[HSE] PtCoGeSi (P4mm), on the lattice of PtTiGeSi: largest spin moment on one atom = 1.607 μB, Poisson's ratio (Hill average) = 0.328, longitudinal speed of sound in a polycrystal = 3.491 km/s, transverse speed of sound in a polycrystal = 1.765 km/s, elastic Debye temperature = 237.9 K
[r²SCAN] Cu2HgSiS2TeSe (P1, #1), -1.5% biaxial strain in the (001) plane: calculated smallest direct gap = 0.540 eV
[vdW-DF] pyrochlore Lu2V2O7, spins alternating (001) planes: density of states within about 0.4 eV of the Fermi level = 0.470 states/eV per atom, largest spin moment on one atom = 0.891 μB [lab value: Lu2V2O7 (Fd-3m): ordered moment = 0.97 μB (powder, for V, 5 K, SQUID saturation moment per V)]
[r²SCAN] CsAlSe2O8 (P-3m1, #164), at 8 GPa: median energy of the optical transitions = 12.13 eV
[GGA-PBEsol] TaMn2AlB4 (Pmmm, #47): longitudinal speed of sound in a polycrystal = 7.459 km/s, transverse speed of sound in a polycrystal = 4.549 km/s, elastic Debye temperature = 714.5 K
[mBJ] CS2 (P42/mnm, #136), at 2 GPa (remark: doubtful): hole mass (harmonic mean over directions) = 0.901 m_e
[r²SCAN+rVV10] LaMnSbO6 (P312, #149): mean electron effective mass = 1.31 electron masses
[r²SCAN] SnMgO2 (P21/m, #11): calculated smallest direct gap = 2.713 eV
[EAM (force field)] FeCo3Ni (P21/m, #11): volume = 11.2 Å³ per atom
[GAM] SnAt2 (P63mc, #186): mean electron effective mass = 0.19 electron masses
[rigid-ion Morse (force field)] Li2ScAlO4 (R-3m, #166): volume = 11.5 Å³ per atom
[HISS] LaScO3 (P2/c, #13), on the lattice of LaLuO3 (remark: doubtful): hole mass (harmonic mean over directions) = 1.406 m_e
[AM05] Ca4PbBi2O2 (Pmm2, #25): volume = 24.7 Å³ per atom
[r²SCAN] Lu2CN2O2 (P-3m1): elastic constant C13 = 98.74 GPa, elastic constant C33 = 272.7 GPa, elastic constant C44 = 4.57 GPa, Poisson's ratio (Hill average) = 0.424
[DFT-LDA] HfPd2NiGe2 (P-4m2) (remark: doubtful: it includes the strain energy of another functional's geometry): formation energy = -0.37 eV per atom
[rSCAN] GaGe (F-43m, #216): volume = 23.5 Å³ per atom